Calculated properties

| formula | symmetry | case | method | remark | result | experimental value |
|---|---|---|---|---|---|---|
| SrAu2 | P6/mmm | - | PET-OMAD-S (machine-learned potential) | - | volume 24.5 Å³/atom | SrAu2 (Imma): volume 24.15 Å³/atom (diffraction) |
| W6HgSiSe6 | P-6 | - | PET-OMAD-S (machine-learned potential) | without LO-TO splitting | highest zone-center phonon frequency 253 cm-1 | - |
| I1 O4 Rb1 | No. 216 | at 6 gigapascals | GGA-PBE | - | lattice constant a 7.838 Å; density 3.813 g/cm³; shortest distance from Rb to its first shell of neighbours 3.230 Å; longest distance from Rb to its first shell of neighbours 3.230 Å; change in volume -22.92 % | I1 O4 Rb1 (tetragonal, I41/a) at ambient pressure: density 3.918 g/cm³ (given as specific gravity) |
| I3 Li2 | No. 167 | at 8 gigapascals | AM05 | - | density of states within about 0.2 eV of the Fermi level 0.516 states/eV per atom | - |